| crystal | space group | functional | remark | result | observed |
|---|---|---|---|---|---|
| hexagonal LuIrSn | P-62m | DFT (PBE) | - | volume 20.6 Å³ per atom | - |
| orthorhombic Sr2ZnP2 | Pmmn | hybrid DFT (HSE06) | - | theoretical E_g^dir 1.08 eV | - |
| hexagonal CeOBr | P63/mmc | r2SCAN+rVV10 | - | net magnetization 0.00 μB/atom | - |
| monoclinic ordered Rb0.5K0.5Sn | C2/c | DFT (r2SCAN) | - | volume 42.2 Å³ per atom | - |
| cubic Sr2FeVO6 | Fm-3m | DFT (r2SCAN) | - | maximum on-site magnetic moment 3.84 Bohr magnetons; magnetisation μ_0M 0.00 T; energy change from FM to the most stable non-FM ordering -56 meV per magnetic atom | - |
| NaLuO2 | I41/amd | the RPA on the volume (on PBE's orbitals) | - | RPA atomic volume 13.06 Å³ per atom | - |
| hexagonal CsNaTe | P63/mmc | DFT (r2SCAN) | - | volume 42.5 Å³ per atom | - |
| tetragonal Na2CdSiS4 | I-4 | HSEsol | - | theoretical E_g^dir 4.05 eV; calculated density 2.76 g/cc; decomposition energy (negative if stable) 18 meV per atom | - |
| monoclinic Sr2FeIrO6 | C2/m | DFT (r2SCAN) | the magnetic order is undecided | net magnetization 0.50 μB/atom | - |
| Rh4Pt2Al7 | R-3m | DFT (r2SCAN) | - | enthalpy of formation -1.14 eV/atom | - |
| TlBiGe3Te5 | R3m | hybrid DFT (HSE06) | - | theoretical E_g^dir 0.32 eV | - |
| triclinic Fe2Mo2O10H3 | P-1 | r2SCAN+U | - | calculated density 3.74 g/cc; decomposition energy (negative if stable) 35 meV per atom | - |
| CsYMo2O8 | P-3m1 | hybrid DFT (HSE06) | - | theoretical E_g^dir 5.58 eV | - |
| tetragonal NiRuAs | P4/nmm | DFT (PBE) | - | net magnetization 0.26 μB/atom | - |
| cubic RbSrAlF6 | F-43m | hybrid DFT (HSE06) | - | theoretical E_g^dir 9.01 eV; calculated density 3.45 g/cc; decomposition energy (negative if stable) 31 meV per atom | - |
| Tl3InCl6 | C2/m | HSEsol | - | enthalpy of formation -1.14 eV/atom | - |
| Bi2Ni3Mn2O12 | R3 | DFT (r2SCAN) | - | enthalpy of formation -1.28 eV/atom | - |
| orthorhombic PClF4 | Cmcm | r2SCAN+D4 | - | calculated density 2.39 g/cc; decomposition energy (negative if stable) 27 meV per atom | - |
| orthorhombic FeSn3 | Cmce | DFT (PBE) | - | volume 22.0 Å³ per atom | - |
| hexagonal LaNi5Sn | P63/mmc | DFT (r2SCAN) | the magnetic order is undecided | net magnetization 0.00 μB/atom | - |
| orthorhombic Ba2ZnSb2 | Ibam | r2SCAN+rVV10 | - | net magnetization 0.00 μB/atom | - |
| rhombohedral ZnReF6 | R-3 | DFT (r2SCAN) | - | maximum on-site magnetic moment 1.49 Bohr magnetons; magnetisation μ_0M 0.00 T; energy change from FM to the most stable non-FM ordering -1 meV per magnetic atom | - |
| tetragonal LaPt2 | I41/amd | DFT (r2SCAN) | - | volume 23.2 Å³ per atom | LaPt2 (Fd-3m): volume 19.43 Å³/atom (diffraction) |
| orthorhombic Pr2SiB5 | Cmmm | DFT (PBE) | - | calculated density 5.64 g/cc; total density of states (TDOS) at E_F 0.24 per eV per atom | - |